Hf2Li (I4/mmm)
functional: MACE-MPA-0 (machine-learned potential)
remark: doubtful: it relaxed to a cell whose proportions differ from the given one's by over 8%
lowest optical phonon at the zone centre (negative if imaginary): 109.6 cm⁻¹

Sc$_3$InGa$_2$N$_6$ (P3m1), (0001) in-plane biaxial strain of -2.4%
functional: WC
calculated band gap: 0.81 eV

Cu$_2$CdGeTe$_4$ (I$\bar{4}$)
functional: PET-OMAD-S (machine-learned potential)
elastic constant C44: 25.53 GPa

LiOsGe$_2$O$_6$ (Fm$\bar{3}$m)
functional: r²SCAN
density of states within about 0.2 eV of the Fermi level: 0.286 states/eV per atom

Mn$_3$CoNi$_2$P$_3$ (Amm2)
functional: r²SCAN
net moment: 1.06 μB per atom

211 MAX phase Zr$_2$AlC
functional: WC
density of states within about 0.2 eV of the Fermi level: 0.346 states/eV per atom

Zr2CN (R-3m), -1.5% biaxial strain in the (0001) plane
functional: GGA-PBE
calculated band gap: 0.00 eV

MoRu$_3$ (P3m1), +3% uniaxial strain parallel to [0001]
functional: revPBE
calculated band gap: 0.00 eV

Ag$_2$GaAlS$_4$ (I$\bar{4}$)
functional: GGA-PBEsol
static permittivity: 9.2

Sn2Ge5Si (R3m), -3% biaxial strain in the (0001) plane, other dimensions held
functional: DFT-LDA
density of states within about 0.2 eV of the Fermi level: 0.184 states/eV per atom

In2O3 (C2/m), -1% biaxial strain in the (100) plane
functional: r²SCAN+D4
mean electron mass: 0.19 electron masses
measured: unstrained In2O3 (cubic, Ia-3): electron mass 0.3 m_e

LiCaMg$_2$ (P4/mmm), (001) in-plane biaxial strain of +3.6%
functional: GGA-PBE
density of states within about 0.2 eV of the Fermi level: 0.588 states/eV per atom
mean in-plane stress, positive in tension: 1.278 GPa

NaBiSeTe (R3m)
functional: HSE06@PBE
calculated band gap: 1.66 eV

Li$_2$TaNbO$_6$ (R$\bar{3}$)
functional: GGA-PBE
remark: doubtful: it includes the strain energy of another functional's geometry
energy of formation: -2.64 eV per atom

KCuH$_2$O$_2$ (Amm2)
functional: GGA-PBE
energy of formation: -0.68 eV per atom

InGa$_5$SbAs$_5$ (P3m1), (0001) in-plane biaxial strain of -1%
functional: r²SCAN
lattice constant a: 4.075 Å
lattice constant c: 20.28 Å
density: 5.466 g/cm³
mean distance to the nearest neighbour: 2.470 Å
shortest distance from In to its first shell of neighbours: 2.568 Å
longest distance from In to its first shell of neighbours: 2.811 Å

NiO, free-standing 2D crystal
functional: DFT-LDA
net moment: 0.39 μB per atom

CSi$_3$O$_8$ (P3)
functional: HSE
calculated band gap: 7.61 eV

MoS2, sheet, +4.5% biaxial strain in its plane
functional: DFT-LDA
mean electron mass: 0.36 electron masses

alpha-ZrSi (Pnma)
functional: revTPSS
remark: doubtful: it includes the strain energy of another functional's geometry
energy of formation: -1.07 eV per atom
measured: formation enthalpy -37 kcal/mol (FeB type, 298 K)

Hg$_2$OI (C2/c), +0.8% uniaxial strain parallel to [100]
functional: PBE+D3(BJ)
volume: 25.7 Å³ per atom
measured: unstrained Hg2OI (C2/c): volume 25.21 Å³/atom (diffraction)

SrAl$_2$ZrO$_6$ (P4/mmm)
functional: rigid-ion Morse (force field)
shear modulus (Hill average): 86.71 GPa
Young's modulus (Hill average): 228.2 GPa
elastic constant C11: 263.5 GPa
elastic constant C12: 212.3 GPa
elastic constant C13: 142.0 GPa
elastic constant C33: 336.2 GPa

Cd2Zn2S3Se (P3m1)
functional: DFT-LDA
calculated smallest direct gap: 0.571 eV

BaSrHgSb$_2$ (P3m1)
functional: DFT-LDA
remark: doubtful: it includes the strain energy of another functional's geometry
energy of formation: -0.91 eV per atom